When ZrTa₂SiC₄ [P3m1] is calculated with LAK, the density of states within about 0.2 eV of the Fermi level is 0.561 states/eV per atom. We ran PBEsol on TaBe₂ [Fd3̄m] and found that its density of states within about 0.2 eV of the Fermi level is 0.676 states/eV per atom. We ran optPBE-vdW on Fe₆AlGe [P6̄m2] (↑↓↑↓ spin stacking of (0001) planes) and found that its density of states within about 0.2 eV of the Fermi level is 1.308 states/eV per atom, its spin polarisation near the Fermi level is 0.28 %, its largest spin moment on one atom is 1.777 μB and its energy relative to the ferromagnetic start is 124.5 meV per Fe atom. We ran BEEF-vdW on B20 chromium monosilicide (under biaxial strain of +1.5% in the (111) plane) (remark: doubtful: the average over energy may be far from the value at the Fermi level itself, and can even change the other way) and found that its density of states within about 0.2 eV of the Fermi level is 1.124 states/eV per atom. When V2CrFe [Fm-3m] is calculated with r2SCAN+rVV10, the density of states within about 0.2 eV of the Fermi level is 0.339 states/eV per atom and the mean Fermi velocity is 3.443 10⁵ m/s. When A15 V₃Ge [Pm3̄n] (under +3.6% shear between [110] and [001]) is calculated with HSE06, the density of states within about 0.2 eV of the Fermi level is 0.876 states/eV per atom, the energy relative to the unstrained cell is 1.109 meV/atom and the shear stress is 1.712 GPa. We ran SG4 on TaV₂Si₆ [C222] (pressure: 5 GPa) and found that its density of states within about 0.2 eV of the Fermi level is 0.485 states/eV per atom. We ran PBEsol on CuAuNiSn₂ [P3m1] and found that its density of states within about 0.2 eV of the Fermi level is 0.332 states/eV per atom. We ran PBEsol on Mo₂Ni [I4/mcm] (under biaxial strain of +0.8% in the (001) plane) and found that its density of states within about 0.2 eV of the Fermi level is 1.052 states/eV per atom, its energy relative to the unstrained cell is 2.183 meV/atom and its mean in-plane stress, positive in tension is 3.332 GPa. When TiPt₂S₃Se₃ [P3m1] is calculated with LDA, the density of states within about 0.2 eV of the Fermi level is 0.159 states/eV per atom. When Fe₃Co₂Al₃ [R3m] is calculated with BEEF-vdW, the density of states within about 0.2 eV of the Fermi level is 0.672 states/eV per atom, the spin polarisation near the Fermi level is 19.86 % and the largest spin moment on one atom is 2.457 μB. We ran BLYP on Au₄AgGa [Cmmm] and found that its density of states within about 0.2 eV of the Fermi level is 0.322 states/eV per atom. When T′-lanthanum cuprate [I4/mmm] (under +2.4% shear between [100] and [001]) is calculated with AM05, the density of states within about 0.2 eV of the Fermi level is 0.160 states/eV per atom, the energy relative to the unstrained cell is 1.146 meV/atom and the shear stress is 1.089 GPa. When orthorhombic nickel germanide (under biaxial strain of +2% in the (001) plane) is calculated with PBEsol, the density of states within about 0.2 eV of the Fermi level is 0.276 states/eV per atom and the mean in-plane stress, positive in tension is 4.368 GPa. We ran PBEsol on ZrNb2WC4 [C2/m] and found that its density of states within about 0.2 eV of the Fermi level is 0.384 states/eV per atom. We ran HSE06 on Rh₄NiCu₅ [P3m1] and found that its density of states within about 0.2 eV of the Fermi level is 0.418 states/eV per atom, its spin polarisation near the Fermi level is -10.09 % and its largest spin moment on one atom is 1.197 μB. When Au₆InSb [I4/mmm] is calculated with OFR2, the density of states within about 0.2 eV of the Fermi level is 0.304 states/eV per atom. When PdSn₄ [Ccce] is calculated with PBEsol (remark: doubtful), the density of states within about 0.2 eV of the Fermi level is 0.399 states/eV per atom. When SbBTe [R3̄m] is calculated with rVV10, the density of states within about 0.2 eV of the Fermi level is 0.489 states/eV per atom. When Sc₅Sb₄Se [I4/m] is calculated with PBEsol, the density of states within about 0.2 eV of the Fermi level is 0.279 states/eV per atom. When RuTi₂O₆ [P312] (under biaxial strain of +0.75% in the (0001) plane) is calculated with PBEsol, the density of states within about 0.2 eV of the Fermi level is 0.404 states/eV per atom, the spin polarisation near the Fermi level is -53.04 %, the largest spin moment on one atom is 1.190 μB, the energy relative to the unstrained cell is 1.086 meV/atom and the mean in-plane stress, positive in tension is 2.506 GPa. Experiment gives unstrained MnO2 (rutile, P42/mnm) an ordered moment of 2.34 μB (for Mn, neutron scattering). We ran LDA on pyrolusite (manganese dioxide) (ε_biax = +1.5% in the (001) plane, all other strains zero) and found that its density of states within about 0.2 eV of the Fermi level is 0.261 states/eV per atom and its largest spin moment on one atom is 2.637 μB. When Cr₂MoVN₄ [P6̄m2] (ε_biax = -2.25% in the (0001) plane, all other strains zero) is calculated with optB86b-vdW, the density of states within about 0.2 eV of the Fermi level is 0.480 states/eV per atom. We ran r2SCAN on Mn₄PtNi₅ [C2/m] and found that its density of states within about 0.2 eV of the Fermi level is 0.415 states/eV per atom, its spin polarisation near the Fermi level is -22.47 % and its largest spin moment on one atom is 3.722 μB.